Computed values

Formula; Symmetry; System; Theory; Remark; Result; experiment
O3-NaRhO2; R-3m; +3% biaxial strain parallel to (0001), zero out-of-plane strain; DFT-PBEsol; -; "strain energy Es 20.81 meV per atom; average in-plane normal stress (+ tensile, − compressive) 10.05 GPa"; -
GaBAs2; I-42d; -; DFT-PBEsol; -; calculated band gap 0.76 eV; -
LuYO3; P3m1; -; HSE06@PBE; -; calculated smallest direct gap 6.119 eV; -
GaAlP2; P-4m2; +3.6% biaxial strain parallel to (110), zero out-of-plane strain; DFT-PBEsol; doubtful; electron effective mass m* 0.18 m_0; -
2H-SnS2; P-3m1; -; PBE+D3(BJ); -; B0 36 GPa; bulk modulus = 29 GPa (berndtite, single crystal, linear P-V fit to 5 GPa, static compression)
TiIn2; I4/mmm; -; r²SCAN+SOC; -; formation energy -0.06 eV/atom; -
Pb2SnSTe2; P-3m1; -; PET-OMAD-S (machine-learned potential); -; formation energy -0.39 eV/atom; -
NiAs-type NiTe; -; -; DFT-PBEsol; -; bulk resistivity at room temperature 15.8 micro-ohm cm; -
delta-TiN; -; uniaxial ε_[111] = +2.4%, ε⊥ = 0; optB88-vdW; -; "in-plane ρλ product 6.051 10⁻¹⁶ Ω m²; product of resistivity and electron mean free path along the c direction 6.448 10⁻¹⁶ Ω m²; strain energy Es 7.713 meV per atom; uniaxial stress (+ tensile, − compressive) 11.33 GPa"; -
TaRhCo2; P4/mmm; -; DFT-r2SCAN; -; "density of electronic states g(E) within roughly 0.2 eV on either side of the Fermi level 0.642 states/eV per atom; average vF 3.569 10⁵ m/s; polycrystalline shear modulus in the Voigt-Reuss-Hill approximation 154.3 GPa; Hill-averaged Young's modulus 389.7 GPa; C11 431.8 GPa; C12 213.2 GPa"; -
antifluorite Li2S; Fm-3m; -; PET-OMAD-S (machine-learned potential); -; "lattice thermal conductivity (κxx + κyy + κzz)/3 at 300 K 11.90 W/m-K; κl,avg (300 K, no isotope scattering) 12.36 W/m-K"; -
L12 YPt3; Pm-3m; -; DFT-PBEsol; -; "density ρ 16.70 g/cm^3; average nearest-neighbor distance ⟨dNN⟩ 2.873 Å; unit-cell edge length a 4.062 Å; average distance from the Pt site to its 12 nearest neighbors 2.873 Å"; a = 4.075 Å (ordered Cu3Au type)
rock-salt CaS; Fm-3m; +2% uniaxial strain along [001], other dimensions held; DFT-PBEsol; doubtful; electron effective mass m* 0.41 m_0; -
AlGa3Sb4; P-43m; -; DFT (LDA); -; excess enthalpy over a mechanical mixture of F-43m GaSb and F-43m AlSb 2.711 meV per atom; -
AlInN2; R-3m; -; DFT-PBEsol; doubtful; electron effective mass m* 0.19 m_0; -
Al3Cu; Pm-3m; -; DFT-r2SCAN; -; density of electronic states g(E) within roughly 0.4 eV on either side of the Fermi level 0.346 states/eV per atom; -
rock-salt NaCl; Fm-3m; -; DFT-PBEsol; -; "longitudinal acoustic velocity (polycrystalline average) 4.588 km/s; vt (polycrystal) 2.633 km/s; Debye temperature (elastic) 310.6 K"; longitudinal speed of sound = 4.6 km/s (halite), transverse speed of sound = 2.5 km/s (halite), Debye temperature = 308 K (mostly from low-temperature calorimetry)
fcc Rh; -; -; r²SCAN+rVV10; -; density of electronic states g(E) within roughly 0.4 eV on either side of the Fermi level 1.315 states/eV per atom; -
YGaN2; P-4m2; -; DFT-PBEsol; -; Debye temperature (elastic) 340.4 K; -
B1 ScS; -; P = 7.5 GPa; PET-OMAD-S (machine-learned potential); without LO-TO splitting; highest phonon wavenumber at q = 0 (without LO–TO splitting) 372 1/cm; -
MgCu2-type BaRh2; -; -; DFT (LDA); -; cell volume per atom 19.3 Å^3/atom; -
β-cristobalite SiO2; I-42d; +0.75% biaxial strain in the (001) plane; PET-OMAD-S (machine-learned potential); -; cell volume per atom 15.4 Å^3/atom; unstrained SiO2 (P3221): volume = 12.54 Å³/atom (diffraction)
Al3PAs2; P3m1; under biaxial strain of +2% in the (10-10) plane; WC; -; calculated smallest direct gap 1.730 eV; -
NaLi2Rh3O6; C2/m; -; DFT-PBEsol; -; "vt (polycrystal) 3.093 km/s; Debye temperature (elastic) 480.0 K"; -